DFT results

Task: estimate the PBEsol result for ZnSnPAs(11-20) [R3m, no. 160] (6.2 Å thin film).
Answer: calculated VBM–CBM gap 0.00 eV

Task: estimate the HSE06@PBE result for SnGe2Se2Te(11-20) [P3m1, no. 156] (8.3 Å thin film).
Answer: calculated VBM–CBM gap 1.17 eV

Q: What does HSE06@PBE give for wurtzite ZnSe [P6_3mc, no. 186]?
A: The calculated VBM–CBM gap is 2.18 eV.
In experiments on it, the band gap is 2.8 eV (wurtzite, 300 K, direct).

Task: estimate the AM05 result for CaV2As2 [P-3m1, no. 164].
Answer: calculated VBM–CBM gap 0.00 eV

Task: estimate the PBEsol result for YHg [Pm-3m, no. 221].
Answer: calculated VBM–CBM gap 0.00 eV

Q: What does PBEsol give for scheelite HfGeO4(0 0 1) (10.4 Å thin film)?
A: The calculated VBM–CBM gap is 3.75 eV.

Task: estimate the HSEsol result for InAl2As3(0 1 0) [Imm2, no. 44] (12.4 Å thin film).
Answer: calculated VBM–CBM gap 1.50 eV

Task: estimate the PBEsol result for Rb2LiRhCl6(10-10) [P-3m1, no. 164] (17.9 Å thin film).
Answer: calculated VBM–CBM gap 1.63 eV

Task: estimate the PBE0@PBE result for a sheet of orthorhombic GeS [Pnma] (1 layer).
Answer: calculated VBM–CBM gap 2.98 eV
Experiment gives GeS (Pnma) a band gap of 1.6 eV (nanostructure, 60 layers, absorption edge).

Q: What does PBE0@PBE give for AlAs [Cmc2_1, no. 36]?
A: The calculated VBM–CBM gap is 3.02 eV.
In experiments on AlAs (F-43m), the band gap is 2.17 eV (indirect, approximate).

Task: estimate the LDA result for CoNiSi2(0 1 0) [Pmn2_1, no. 31] (5.1 Å thin film).
Answer: calculated VBM–CBM gap 0.00 eV

Task: estimate the GW (G0W0@PBE) result for Tl3AsSeS2 [Cm].
Answer: calculated VBM–CBM gap 1.69 eV